First-principles data

Crystal & Symmetry & System & Functional & Remark & Result & observed \\
\hline
4H-silicon carbide & P6$_3$mc & (0001) plane strained biaxially by +1% & DFT (PBE) & without LO-TO splitting & highest zone-center phonon frequency 885 cm⁻¹ & unstrained SiC (3-layer polytype, F-43m): highest zone-centre phonon = 795 cm⁻¹ (Raman) \\
tetragonal GaZrTaO$_6$ & P4$_2$nm & under 7.5 GPa & DFT (PBE) & - & lattice constant a 4.706 Å; lattice constant c 9.300 Å; density 7.060 g/cm³; mean distance to the nearest neighbour 1.994 Å; mean distance from the Zr site to its 6 nearest neighbours 2.088 Å & - \\
hexagonal HfTa$_3$ & P$\bar{6}$m2 & - & DFT (LDA) & - & density of states within about 0.2 eV of the Fermi level 1.254 states/eV per atom; mean Fermi velocity 3.990 10⁵ m/s & - \\
trigonal SnPb$_3$C$_4$ & P3m1 & - & MACE-MPA-0 (machine-learned potential) & - & shear modulus (Hill average) 41.71 GPa; Young's modulus (Hill average) 107.9 GPa; elastic constant C11 145.2 GPa; elastic constant C12 71.60 GPa; elastic constant C13 40.92 GPa; elastic constant C33 187.6 GPa & - \\
zinc-blende ZnSe & F-43m & - & revPBE & - & formation energy -0.68 eV per atom & formation enthalpy = -163 kJ/mol (298 K) \\
orthorhombic ScB$_3$N$_4$ & Imm2 & under 3 GPa & r2SCAN+rVV10 & - & density of states within about 0.2 eV of the Fermi level 0.181 states/eV per atom & - \\
monoclinic Mo$_3$CrN$_4$ & C2/m & uniaxial [0001] strain of +1% & PET-OMat-S (machine-learned potential) & - & volume 9.7 Å³ per atom & - \\
ordered W$_{0.5}$Mo$_{0.5}$S$_2$ & - & isolated sheet, at the lattice parameters of WMoSe$_4$ & hybrid DFT (HSE06) & - & theoretical band gap 1.51 eV & - \\
Pb2ZrTiO6 & P4/mmm & at 9 GPa & DFT (PBE) & - & volume 13.0 Å³ per atom & - \\
CsCl-type SiRu & - & (001) plane strained biaxially by +0.8% & AM05 & - & energy relative to the unstrained cell 2.789 meV/atom; mean in-plane stress, positive in tension 4.503 GPa & - \\
MgCdPb2O4 & P4mm & - & rev-vdW-DF2 & - & theoretical band gap 0.96 eV & - \\
simple cubic antimony & - & under 2 GPa & DFT (r2SCAN) & - & volume 28.5 Å³ per atom & Sb (Pm-3m) at ambient pressure: volume = 31.55 Å³/atom (diffraction) \\
monoclinic FeCoB$_2$ & P2$_1$/m & - & revTPSS & - & density of states within about 0.2 eV of the Fermi level 0.589 states/eV per atom; spin polarisation near the Fermi level -68.10 %; largest spin moment on one atom 1.090 μB & - \\
monoclinic Li$_4$NbAg$_3$O$_8$ & C2/m & - & revPBE & - & formation energy -1.22 eV per atom & - \\
hexagonal barium & P6$_3$/mmc & - & revTPSS & - & density of states within about 0.2 eV of the Fermi level 1.757 states/eV per atom & - \\
orthorhombic InB$_3$N$_4$ & Pmm2 & - & PET-OMAD-S (machine-learned potential) & doubtful: it includes the strain energy of another functional's geometry & formation energy -0.14 eV per atom & - \\